formula & space group & system & functional & remark & result & measured \\
\hline
BiSbSe3 & - & sheet & PBE & - & IP 5.6 eV & - \\
InF$_{3}$ & #167 & - & HSE06@PBE & - & calculated lowest direct band-gap energy E$_{dir}$ 6.396 eV & band gap = 8.2 eV \\
defect chalcopyrite CdGa$_{2}$Te$_{4}$ & - & - & r²SCAN & - & direction-averaged optical dielectric constant 8.709; directionally averaged long-wavelength refractive index 2.951 & refractive index = 3 (spectroscopic ellipsometry) \\
dhcp Cu & - & - & GFN1-xTB (tight binding) & - & V/N 14 Å³ per atom & Cu (Fm-3m): volume = 11.49 Å³/atom (180 K, diffraction) \\
Na3Cl2Br & P-6m2 & -3% biaxial strain in the (0001) plane & GW (G₀W₀@PBE) & - & calculated lowest direct band-gap energy E$_{dir}$ 6.375 eV & - \\
rhombohedral LiNbO$_{3}$ & #161 & at 3 GPa & PBEsol & - & calculated band-gap energy 3.5 eV & LiNbO3 (R3c) at ambient pressure: optical gap = 3.83 eV (optical absorption) \\
K$_{2}$TeO$_{3}$ & #147 & -4.5% biaxial strain in the (0001) plane & PBEsol & - & V/N 19 Å³ per atom & unstrained K2TeO3 (P-3): volume = 20.11 Å³/atom (diffraction) \\
Mn$_{2}$FeCo & #71 & +1.6% biaxial strain in the (001) plane & MEAM (force field) & - & V/N 12 Å³ per atom & - \\
Cu$_{4}$Al$_{3}$ & #12 & - & PET-OMat-S (machine-learned potential) & - & V/N 13 Å³ per atom & - \\
2H-WSSe & #186 & -2% biaxial strain in the (0001) plane & HSE06@PBE & - & calculated band-gap energy 1.3 eV & WSSe (P3m1): optical gap = 1.9 eV (film, 1 layer, 0 K, photoluminescence) \\
Ge$_{3}$Si & #11 & - & PBEsol & - & V/N 22 Å³ per atom & - \\
ZrTiTaN$_{3}$ & #156 & - & PET-OMat-S (machine-learned potential) & without LO-TO splitting & highest Γ-point phonon frequency 538 1/cm & - \\
Ga$_{4}$NPAs$_{2}$ & #160 & on the lattice of Al4NPAs2 & r²SCAN & - & average nearest-neighbor distance 2.232 Å; Ga-site bond distance averaged over the first neighbor shell 2.297 Å & - \\
Li$_{8}$HfO$_{6}$ & #148 & - & PBE & - & cell parameter a 5.492 Å; cell length c 15.48 Å; D$_{calc}$ 4.065 g/cc; average nearest-neighbor distance 1.942 Å & - \\
Cd$_{2}$SeTe & - & two-dimensional (2D) nanosheet & MS2 & - & calculated band-gap energy 0.0 eV & - \\
GaB5N3P3 & P-6m2 & - & HSE06@PBE & - & calculated band-gap energy 0.9 eV & - \\
MgO & - & at 10 GPa & r²SCAN & without LO-TO splitting & highest Γ-point phonon frequency 450 1/cm & MgO (rocksalt, Fm-3m) at ambient pressure: highest zone-centre phonon = 396 cm⁻¹ (single crystal, 300 K, infrared spectroscopic ellipsometry) \\
Be2AsI & P3m1 & - & LDA & - & formation energy from the elements -0.2 eV per atom & - \\
Ru3Ga4 & C2/m & -0.5% biaxial strain in the (100) plane & r²SCAN & - & near-Fermi-level density of states (DOS, window half-width ≈ 0.2 eV) 0.697 states/eV per atom & - \\
YNiSi & Pnma & - & PBE & - & formation energy from the elements -0.8 eV per atom & - \\
Na$_{2}$BiNbO$_{6}$ & #146 & - & r²SCAN & - & calculated band-gap energy 1.6 eV & - \\
In$_{3}$GaSe$_{4}$ & #156 & +2% uniaxial strain along [1-100] & PBE+D3(BJ) & - & cell parameter a 4.019 Å; cell length c 16.51 Å; D$_{calc}$ 5.317 g/cc; average nearest-neighbor distance 2.619 Å; minimum distance from Ga to its nearest neighbors 2.541 Å; longest Ga bond length in the first coordination shell 2.628 Å & - \\
Sn$_{3}$Ge$_{3}$Si$_{6}$N$_{16}$ & #1 & - & PBEsol & doubtful & m$_{h}$* (harmonic average over directions) 1.685 m0 & - \\
InBiGaAlSb$_{4}$ & #39 & -2% biaxial strain in the (100) plane & r²SCAN & - & longest Ga bond length in the first coordination shell 2.706 Å; lattice strain Δd/d$_{0}$ of the (100) planes 2.427 % & - \\
SnO & - & two-dimensional (2D) nanosheet, -3% uniaxial strain along a shortest lattice vector & MS2 & - & calculated lowest direct band-gap energy E$_{dir}$ 3.406 eV & - \\
FePt$_{2}$Ni & #123 & +2% uniaxial strain along [001], other dimensions held & PBE & - & near-Fermi-level density of states (DOS, window half-width ≈ 0.2 eV) 0.766 states/eV per atom; Fermi-surface average of v$_{F}$ 3.721 10⁵ m/s; spin polarization around the Fermi energy -53.61 %; largest on-site spin moment 3.147 μB & - \\
LaFe2Ge2 & I4/mmm & - & PBE & - & V/N 17 Å³ per atom & - \\
Zn$_{2}$SeS & #156 & +2% uniaxial strain along [11-20], other dimensions held & PBEsol & - & lowest Γ-point phonon frequency excluding acoustic modes (imaginary reported as negative) 45.42 1/cm; direction-averaged optical dielectric constant 6.658; directionally averaged long-wavelength refractive index 2.580 & - \\
Cu2InAlO4 & P-3m1 & +2.4% uniaxial strain along [1-100] & PBE & - & lowest Γ-point phonon frequency excluding acoustic modes (imaginary reported as negative) 51.51 1/cm & - \\
Ta$_{3}$W$_{4}$ & #146 & - & PET-MAD-S 1.6 (machine-learned potential) & without LO-TO splitting & highest Γ-point phonon frequency 165 1/cm & - \\
MgZnO$_{2}$ & #31 & -3% uniaxial strain along [010] & PBE & - & longest O bond length in the first coordination shell 2.016 Å; mean transverse strain ε$_{trans}$ 1.016 % & - \\
NiCuAl$_{4}$ & #123 & - & SevenNet-l3i5 (machine-learned potential) & - & elastic modulus C$_{44}$ 45.76 GPa & - \\